DFT results

crystal; space group; case; functional; remark; result; measured
orthorhombic CdZnGeO4; Imma; indium replacing zinc, sublattice concentration 1/4; AM05; doubtful: it includes the strain energy of another functional's geometry; substitution energy E_sub 0.46 eV; -
ZrO2; Pca21; (110) surface, 7.3 Å film; HSEsol; -; calculated bandgap 5.18 eV; bulk ZrO2 (P21/c): band gap 5.5 eV
monoclinic RaS2; C2/c; (010) face, 7.2 Å thick film; DFT-PBEsol; -; "average nearest-neighbor distance 2.432 angstrom; distance between the top and bottom atomic planes of the slab 5.554 angstrom; shortest interatomic contact 2.073 angstrom"; -
rhombohedral Fe5Al2; R-3m; -; PBEsol+DMFT; -; calculated bandgap 0.00 eV; -